Computed values

When In₂Hf₅N₃ in R3̄m is calculated with DFT (r2SCAN), the volume is 15.7 Å³/atom. We ran r²SCAN+D4 on NbTeSe in P21/m and found that its volume is 25.2 Å³/atom. We ran DFT (r2SCAN) on Th₂Al in I4/mcm and found that its volume is 28.2 Å³/atom. Experiment gives UCoAs2 (P4/nmm) a volume of 17.95 Å³/atom (diffraction). We ran DFT (r2SCAN) on UCoAs₂ in P4/nmm and found that its volume is 18.1 Å³/atom. We ran r²SCAN+rVV10 on Ca₄Bi₂O₉ in P3̄c1 and found that its volume is 14.3 Å³/atom. We ran r²SCAN+rVV10 on HgAs₂ in P3̄m1 and found that its volume is 26.9 Å³/atom. We ran r²SCAN+rVV10 on CdZn₂Te₂S in Cmc2₁ and found that its volume is 26.9 Å³/atom. When Ca₂Au₂Bi in P4/mbm is calculated with r²SCAN+rVV10, the volume is 24.6 Å³/atom. When UNiSb₂ in P4/nmm is calculated with DFT (r2SCAN), the volume is 22.4 Å³/atom. When Cu₂BeSiS₄ in I4̄2m is calculated with r²SCAN+rVV10, the volume is 16.4 Å³/atom. We ran r²SCAN+rVV10 on Sr₄NiZn₃ in Pmm2 and found that its volume is 29.3 Å³/atom. When Ag7Cd in Fm-3m is calculated with DFT (r2SCAN), the volume is 17.6 Å³/atom. We ran DFT (r2SCAN) on Li₂CuGe₂ in R3̄m and found that its volume is 14.4 Å³/atom. When Er₂MgCu₂ in P4/mbm is calculated with DFT (r2SCAN), the volume is 20.6 Å³/atom. We ran r²SCAN+U on Sr₂MnTiO₆ in Fm3̄m and found that its volume is 11.4 Å³/atom. We ran r²SCAN+U on W₂O₅ in P2/m and found that its volume is 13.4 Å³/atom. We ran r²SCAN0 on Ca₂₃GaZr₄O₃₂ in Cm and found that its volume is 14.4 Å³/atom. We ran r²SCAN+rVV10 on Ca₂Cd₂Bi₃ in C2/m and found that its volume is 30.0 Å³/atom. When CuCrP₂Se₆ in C2 is calculated with DFT (r2SCAN), the volume is 23.3 Å³/atom. We ran DFT (r2SCAN) on CaPt₃Al₂ in P6/mmm and found that its volume is 17.6 Å³/atom. When CaMg₇Cd₂₄Te₃₂ in Fmm2 is calculated with HSEsol, the volume is 34.0 Å³/atom. When HgInPSe in R3m is calculated with HSE06+D3, the volume is 26.2 Å³/atom. In experiments on CaAl2O4 (P21/c), the volume is 12.76 Å³/atom (diffraction). We ran HSEsol on CaAl₂O₄ in P2₁/c and found that its volume is 12.2 Å³/atom. We ran r²SCAN+rVV10 on InSn2As in I-42d and found that its volume is 31.9 Å³/atom.